When BaSrO2 in P-6m2 (+1% uniaxial strain along [11-20]) is calculated with PBEsol, the cell volume per atom is 18.3 Å3/atom.

We ran OFR2 on CoV in Pm-3m (-1% uniaxial strain along [110]) and found that its average DOS within approximately ±0.2 eV of the Fermi level is 0.724 states/eV per atom, its average Fermi velocity is 2.808 10⁵ m/s, its spin polarization near E_F is 71.68 %, its maximum spin magnetic moment on a single atom is 1.298 μB, its strain-induced change in total energy is 1.010 meV/atom and its applied uniaxial stress (σ > 0 for tension) is -2.413 GPa.

We ran r2SCAN+rVV10 on orthorhombic CrPt2 in #71 (remark: not the ground state; doubtful) and found that its heat of formation is -0.10 eV/atom.

We ran rSCAN on tetragonal Mg2ZnS2Se in #107 and found that its directional harmonic mean hole mass ⟨1/m_h*⟩⁻¹ is 0.580 m_e.

When Ti3Pd4 in I4/mmm is calculated with r2SCAN, the lattice parameter a is 3.242 Å, the lattice parameter c is 20.67 Å, the density is 8.704 g/cc and the ⟨d_NN⟩ is 2.632 Å.

When WTiMo2O8 in Cm is calculated with r2SCAN, the average first-shell bond length around the Mo site is 2.020 Å.

We ran HISS on monoclinic Ca2Sn4Se3S3 in #10 and found that its CBM effective mass is 0.22 m_e.

We ran MACE-MPA-0 (machine-learned potential) on orthorhombic HfPt6Ag in #65 (Cmmm ordered phase) and found that its Hill-averaged shear modulus G_H is 73.91 GPa, its Hill-averaged Young's modulus is 197.7 GPa, its ω_max(Γ) of the simulation cell is 176.7 cm-1, its configurational energy (P4/mmm ordering taken as zero) is 15.83 meV/atom, its ν_VRH is 0.338 and its aggregate compressional wave velocity V_P is 4.028 km s⁻¹.

When cubic Pb2AlNbO6 in #225 is calculated with PBEsol, the lowest ω_opt(Γ) (< 0 if imaginary) is 18.14 cm-1.

When monoclinic NpSi2 in #15 is calculated with rVV10+SOC, the average DOS within approximately ±0.4 eV of the Fermi level is 1.462 states/eV per atom, the maximum spin magnetic moment on a single atom is 3.062 μB and the maximum absolute site-resolved orbital moment m_orb is 2.424 μB.

We ran WC on tetragonal Sc5Sb4S in #87 and found that its heat of formation is -1.19 eV/atom.

When MgAu5Sn in P4/mmm is calculated with PET-OMat-S (machine-learned potential), the single-crystal elastic constant C44 is 18.05 GPa, the ν_VRH is 0.420, the aggregate compressional wave velocity V_P is 2.859 km s⁻¹, the transverse sound velocity v_t of the polycrystalline aggregate is 1.062 km s⁻¹ and the Debye temperature (elastic) is 132.2 K.

When Hf2Ti2Al3 in P6/mmm (+1.5% uniaxial strain along [1-100]) is calculated with r2SCAN, the calculated bandgap energy is 0.00 eV.

We ran PET-OMat-S (machine-learned potential) on cubic RhCo3P in #221 and found that its bulk elastic modulus is 137 GPa.

We ran rigid-ion Morse (force field) on monoclinic Ti3SnO8 in #3 and found that its cell volume per atom is 10.8 Å3/atom.

Experimentally, K3FeO4 (Pnma) has a volume of 17.15 Å³/atom (diffraction). When tetragonal K3FeO4 in #139 is calculated with HSE03, the cell volume per atom is 17.9 Å3/atom.

When Co3Ni2Cu2 in R3m is calculated with MS-B86bl (remark: doubtful: it includes the strain energy of another functional's geometry), the heat of formation is 0.03 eV/atom.

We ran r2SCAN on Ta3Co5 in Cmmm (at 8 GPa) and found that its lattice parameter a is 6.794 Å, its b-axis lattice constant is 7.709 Å, its lattice parameter c is 3.828 Å, its density is 13.87 g/cc, its ⟨d_NN⟩ is 2.492 Å and its min. Ta–1NN distance is 2.448 Å.

We ran AM05 on tetragonal SiGe in #119 and found that its average DOS within approximately ±0.2 eV of the Fermi level is 0.361 states/eV per atom and its average Fermi velocity is 13.08 10⁵ m/s.

We ran PET-OMAD-S (machine-learned potential) on cubic BaSrAgBi in #216 (+1% (111) biaxial strain) and found that its cell volume per atom is 33.9 Å3/atom.

We ran PBEsol on Mg2GeO4 in I-42d and found that its CBM effective mass is 0.35 m_e.

When tetragonal ScHfRuIn in #99 is calculated with PET-MAD-S 1.6 (machine-learned potential) (remark: doubtful: it relaxed to a cell whose proportions differ from the given one's by over 8%), the bulk elastic modulus is 92 GPa.

When orthorhombic VNb2Cr2N5 in #44 is calculated with r2SCAN, the calculated bandgap energy is 0.00 eV.

We ran WC on orthorhombic TiCoSi in #62 and found that its calculated bandgap energy is 0.00 eV.

We ran r2SCAN on trigonal PbGeSeO6 in #149 and found that its heat of formation is -1.24 eV/atom.

When tetragonal YLu2Cu3 in #123 is calculated with r2SCAN, the average DOS within approximately ±0.2 eV of the Fermi level is 0.493 states/eV per atom.

When rhombohedral V6Ru7 in #166 (under uniaxial strain of -1.5% in the [0001] direction) is calculated with r2SCAN, the average DOS within approximately ±0.4 eV of the Fermi level is 1.094 states/eV per atom, the strain-induced change in total energy is 2.851 meV/atom and the applied uniaxial stress (σ > 0 for tension) is -3.913 GPa.

We ran r2SCAN on V6PtAl in Pm-3 and found that its ν_VRH is 0.290, its aggregate compressional wave velocity V_P is 6.533 km s⁻¹, its transverse sound velocity v_t of the polycrystalline aggregate is 3.553 km s⁻¹ and its Debye temperature (elastic) is 493.6 K.

We ran PET-OMat-S (machine-learned potential) on monoclinic Cd3Sn2Se3TeS in #8 (remark: without LO-TO splitting) and found that its ω_max(Γ) is 266 cm-1.

In the lab, SiO2 (phase not stated) shows a band gap of 9.0 eV (indirect). When orthorhombic tridymite (SiO2) in #20 is calculated with HSE06, the calculated bandgap energy is 7.39 eV.

When tetragonal CrRhNi6 in #123 is calculated with PBEsol (remark: doubtful), the spin polarization near E_F is -4.36 %.

When monoclinic Cu3AgCd2Si2Se4Te4 in #5 (at the lattice parameters of Cu3AgCd2Si2S4Te4) is calculated with r2SCAN, the directional harmonic mean hole mass ⟨1/m_h*⟩⁻¹ is 0.312 m_e.